## D8m Si<sub>3</sub>V<sub>5</sub>
r²SCAN, with independent particles results
Im(ñ) of the film at 193 nm: 1.93
real part of the film's complex refractive index at 193 nm: 2.26

## AgGaTe2 (I-42d)
DFT-r2SCAN results
magnetization M: 0.00 μB per atom

## BrLaO (P4/nmm)
DFT-HSE06 results
theoretical band gap: 5.30 eV
measured: optical gap = 5.35 eV (powder, diffuse reflectance edge)

## HfO<sub>6</sub>V<sub>2</sub> (Pbcn)
r²SCAN+U with the gap of HSE06, with independent particles results
Im(ñ) of the film at 365 nm: 0.54
real part of the film's complex refractive index at 365 nm: 2.50

## spinel Lu<sub>2</sub>MgSe<sub>4</sub>, (311) slab
r²SCAN+rVV10 results
surface energy σ: 0.85 J/m2

## Cu<sub>7</sub>Ga<sub>3</sub>Th<sub>2</sub> (P2/m)
DFT-r2SCAN results
bulk modulus B<sub>0</sub>: 126 GPa

## ScTiSb (I4/mmm)
r²SCAN+rVV10 results
magnetization M: 0.00 μB per atom

## Pd<sub>2</sub>Ti (I4/mmm)
DFT-r2SCAN results
volume per atom: 15.2 Å3/atom

## BaMg<sub>2</sub>O<sub>8</sub>P<sub>2</sub> (R-3)
DD-r²SCANH with spin-orbit coupling results
energy by which the lowest direct gap exceeds the band gap with the DD-r2SCANH functional: 0.00 eV

## Ga<sub>2</sub>Yb (P6<sub>3</sub>/mmc)
DFT-r2SCAN results
magnetization M: 0.00 μB per atom

## HfTe<sub>3</sub>Tl<sub>2</sub> (P2<sub>1</sub>/m)
r²SCAN+rVV10 results
κ<sub>L</sub> along a at 300 K (BTE, r2SCAN): 0.48 W m⁻¹ K⁻¹
b-axis κ<sub>l</sub> at T = 300 K obtained by solving the BTE with the r²SCAN functional: 0.84 W m⁻¹ K⁻¹
c-axis phonon thermal conductivity κ<sub>ph</sub> at T = 300 K (Boltzmann transport equation, r²SCAN meta-GGA): 0.42 W m⁻¹ K⁻¹
phonon MFP at 50% of cumulative κ<sub>L</sub> at 300 K from the Boltzmann transport equation with r2SCAN: 12.0 nm
r2SCAN-BTE orientationally averaged lattice thermal conductivity at 300 K in the isotopically pure limit: 0.58 W m⁻¹ K⁻¹
four-phonon (4ph) share of scattering among the phonons responsible for heat transport at 300 K from the Peierls–Boltzmann equation in r2SCAN: 12.4 %

## AsGa<sub>4</sub>Sb<sub>3</sub> (P-43m), temperature: 900, bands: hse06, carriers: electrons, doping: 19
AMSET without the carriers' screening of phonons (r²SCAN's bands fitted to HSE06's, without spin-orbit coupling) results
POP share of the total electron scattering rate at 900 K (pure crystal): 69 %
polar optical phonon scattering rate of electrons in the pure crystal at 900 K: 14.9 per ps
AMSET-predicted Seebeck coefficient α at 900 K for 10¹⁹ cm⁻³ electron doping: -200 μV/K

## wurtzite-stannite CdCu<sub>2</sub>S<sub>4</sub>Si, (010) slab
r²SCAN+rVV10 results
VBM depth below vacuum: 5.32 eV

## Dy<sub>2</sub>GeO<sub>5</sub> (C2/c)
DFT-HSE06 results
remark: 4f levels left out
theoretical smallest direct gap: 5.78 eV
theoretical SOC-corrected band gap: 5.78 eV

## chalcopyrite MgSiP2 (I-42d)
strained cells' stresses (r²SCAN) results
P-wave modulus (AMSET input): 131 GPa

## B<sub>2</sub>Fe<sub>5</sub>Ge (I4/mcm), (102) slab
r²SCAN+rVV10 results
electron work function: 4.70 eV